Computed values

Ga3AlAs4 (R3m)
functional: r2SCAN
volume: 22.8 Å³ per atom

NiAs-type IrSn (P63/mmc), at 1.5 GPa
functional: PBEsol
remark: without LO-TO splitting
highest zone-center phonon: 180 cm⁻¹

LiZnGe (F-43m)
functional: rev-vdW-DF2
lowest optical phonon at the zone centre (negative if imaginary): 101.8 cm⁻¹

GaS (P63/mmc), started as NiAs type
functional: r2SCAN+D3(BJ)
volume: 17.7 Å³ per atom

Nb2TaC3 (Immm)
functional: PBEsol
phonon-limited resistivity at 300 K: 17.7 μΩ cm

CsO2F2 (C2/m)
functional: PBEsol
bulk modulus: 10 GPa

KLiMgSe2 (I-4m2)
functional: MVS
calculated band gap: 3.78 eV

TiNi (Pnma)
functional: SOGGA11
remark: doubtful: it relaxed to a cell whose proportions differ from the given one's by over 8%
density of states within about 0.2 eV of the Fermi level: 1.001 states/eV per atom

Cd2Zn4Se3Te3 (P3m1)
functional: r2SCAN
lattice constant a: 4.267 Å
lattice constant c: 21.04 Å
density: 5.537 g/cm³
mean distance to the nearest neighbour: 2.569 Å

Cs5AuSOSe (P4mm)
functional: r2SCAN+D4
remark: doubtful: the cell and its end members may not have kept one structure
energy of mixing from Cs5AuO2Se and Cs5AuS2Se in the P4/mmm structure: -6.212 meV/atom

NaBiOTe (P4/nmm)
functional: MACE-MPA-0 (machine-learned potential)
lowest optical phonon at the zone centre (negative if imaginary): -33.84 cm⁻¹

wolframite-type NiMoO4, -2% (001) biaxial strain
functional: PBEsol+U
remark: not the ground state
largest spin moment on one atom: 1.678 μB
experiment: unstrained NiMoO4 (C2/m): ordered moment = 1.62 μB (for Ni, 1.5 K, neutron powder diffraction)

Ga7AlN4P4 (P3m1)
functional: PET-OMat-S (machine-learned potential)
formation energy: -0.30 eV per atom

MgHf2Sn (P4/mmm)
functional: PBEsol
bulk modulus: 98 GPa

MoCu (P21/m)
functional: HSE12s+SOC
calculated band gap: 0.00 eV

CrCu3Te4 (P-43m)
functional: HSE06
density of states within about 0.4 eV of the Fermi level: 0.401 states/eV per atom
spin polarisation near the Fermi level: 21.27 %
largest spin moment on one atom: 3.191 μB

BaMoO4 (Cmcm), lattice fixed to that of SrMoO4
functional: G0W0+BSE
binding energy of the lowest direct exciton: 1.669 eV
energy of the lowest bright exciton: 4.700 eV
refractive index at 589 nm with excitons: 1.897

Ag2Rh3Zn (P4/mmm), lattice fixed to that of Ag2Cu3Zn
functional: WC
density of states within about 0.2 eV of the Fermi level: 1.448 states/eV per atom
largest spin moment on one atom: 0.000 μB

NiAg5 (Cmmm), +1.5% biaxial strain parallel to (001), zero out-of-plane strain
functional: EAM (force field)
remark: without LO-TO splitting
highest zone-center phonon: 174 cm⁻¹

TaRuPt4 (F-43m)
functional: HSE06
density of states within about 0.2 eV of the Fermi level: 0.422 states/eV per atom
spin polarisation near the Fermi level: -31.02 %
largest spin moment on one atom: 2.034 μB

AgAlTe2 (P-4m2)
functional: rVV10
formation energy: -0.29 eV per atom

cubic ReO3, external pressure of 3 GPa
functional: r2SCAN
lowest optical phonon at the zone centre (negative if imaginary): 368.1 cm⁻¹

KNaC2N2 (C2/c)
functional: HSE06
remark: doubtful: it includes the strain energy of another functional's geometry
energy of mixing from NaCN and KCN in the Pmmn structure: -5.071 meV/atom

NbPt2 (Immm), -1.6% (001) biaxial strain
functional: PBEsol
remark: without LO-TO splitting
highest zone-center phonon: 214 cm⁻¹

Sc2Se3 (Immm), +1% [010] uniaxial strain
functional: LAK
calculated smallest direct gap: 1.802 eV
experiment: unstrained Sc2Se3 (Fddd): band gap = 2.13 eV

MgLaAg2 (Fm-3m)
functional: HSE06
density of states within about 0.2 eV of the Fermi level: 0.801 states/eV per atom
mean Fermi velocity: 5.127 10⁵ m/s

LaBiO2Cl2 (P4mm)
functional: r2SCAN
remark: doubtful
hole mass (harmonic mean over directions): 1.653 m_e

WInAl2 (I4/mmm)
functional: PBEsol
remark: without LO-TO splitting
highest zone-center phonon: 312 cm⁻¹

SrCa3Ag6In2 (Pm)
functional: PET-OMat-S (machine-learned potential)
shear modulus (Hill average): 13.89 GPa
Young's modulus (Hill average): 37.69 GPa
highest zone-centre vibration of the computed cell: 171.6 cm⁻¹
energy of mixing from Sr2Ag3In and Ca2Ag3In in the Cm structure: 2.933 meV/atom
Poisson's ratio (Hill average): 0.357
longitudinal speed of sound in a polycrystal: 3.248 km/s

LiCaN (P42/mmc)
functional: LDA
volume: 14.7 Å³ per atom

Ba2SrMg2Sb4 (C2/m)
functional: GAM
volume: 35.9 Å³ per atom

Y2ZrAs3 (I4/mmm)
functional: PBEsol
volume: 22.2 Å³ per atom